First-principles data

Hf1 Te1 (No. 187), pressure: 4 GPa / TM / volume 21.9 Å³ per atom
Be1 Se2 Zn1 (No. 26) / DFT (PBEsol) / volume 19.5 Å³ per atom
LiSrAs (P4/nmm) / SevenNet-l3i5+D3(BJ) (machine-learned potential) / volume 22.4 Å³ per atom; vs experiment: LiSrAs (Pnma): volume 23.13 Å³/atom (295 K, diffraction)
NiAs-type BaO (P63/mmc), -1% biaxial strain in the (11-20) plane / HSE06 hybrid DFT / volume 20.2 Å³ per atom
ordered Ga₀.₇₅Al₀.₂₅Sb (No. 215) / PBEsol+D3(BJ) / volume 28.2 Å³ per atom
Bi1 Nb1 O4 (No. 36), +0.75% uniaxial strain parallel to [010] / HISS / volume 13.8 Å³ per atom; vs experiment: unstrained Bi1 Nb1 O4 (P-1): volume 13.55 Å³/atom (diffraction)
ScMnAsO (P4/nmm), +1% biaxial strain in the (001) plane / r2SCAN meta-GGA / volume 15.6 Å³ per atom
Co2 Ge1 Ni1 Si1 (No. 187) / PET-OMat-S (machine-learned potential) / volume 12.4 Å³ per atom
pyrite-type MgSe2 (Pa-3) / SCAN / volume 22.4 Å³ per atom
Ga3 In2 P3 Se1 Te2 (No. 25) / HISS / volume 25.4 Å³ per atom
Al1 As1 B1 Ga1 In1 N3 (No. 1) / DFT (PBEsol) / volume 12.6 Å³ per atom
ordered Ba₀.₅Sr₀.₅SO₄ (No. 148), pressure: 5 GPa / HSE06 hybrid DFT / volume 13.6 Å³ per atom
ordered BaTe₀.₂₅Se₀.₇₅ (No. 166) / DFT-LDA / volume 35.6 Å³ per atom
Ca2NiPtGa (Imm2), at 1.5 GPa / HSE06 hybrid DFT / volume 20.1 Å³ per atom
Cs2 K1 La3 Se6 (No. 12) / DFT (PBEsol) / volume 34.0 Å³ per atom
ordered Mg₀.₂₅Cd₀.₂₅Hg₀.₅Se (No. 6) / DFT-LDA / volume 27.1 Å³ per atom